polar orthorhombic ZrO2 by DFT-r2SCAN -> average volume per atom 11 Å³/atom [expt.: volume = 11.28 Å³/atom (diffraction)]
In2O3(010) slab in #60, 5.6 Å thick layer by DFT-PBE -> EA 5.7 eV [expt.: In2O3 (Ia-3): electron affinity = 4.5 eV]
TiZr2SnS8 in #12 by PET-OMat-S (machine-learned potential) -> G_VRH 25.08 GPa, modulus of elasticity (Hill average) 62.30 GPa, max. Γ phonon freq. (computed cell) 323.5 cm^-1, mixing enthalpy with respect to R-3m TiSn3S8 and R-3m TiZr3S8 32.97 meV/atom
Co2PBr in #187 by DFT-PBEsol -> a-axis lattice constant 3.204 Å, lattice parameter c 6.185 Å, density ρ 6.907 g/cm^3, average nearest-neighbor distance 2.316 Å, minimum interatomic distance 2.206 Å
Hf5Zr2N7 in #12, O-on-N substitution (O_{N}) (site 3 of 4), 14.3% O-doped by DFT-PBE -> a-axis lattice constant 14.05 Å, lattice parameter b 3.216 Å, lattice parameter c 7.906 Å, average distance from the dopant site to its 6 nearest neighbors 2.348 Å, volumetric strain based on volume per atom 0.288 %
spinel CdCr2Se4 in Fd-3m by DFT-PBEsol -> average volume per atom 22 Å³/atom [expt.: volume = 22.12 Å³/atom (diffraction)]
ZrGe2SiO8 in Pm by DFT-PBEsol -> average volume per atom 10 Å³/atom
CaZn2AsBi in #156, neutral native Bi interstitial (Bi_{i}), 30-atom cell, chemical potentials of the pure elements by DFT-PBEsol (remark: doubtful: it includes the strain energy of another functional's geometry) -> E_form 2.0 eV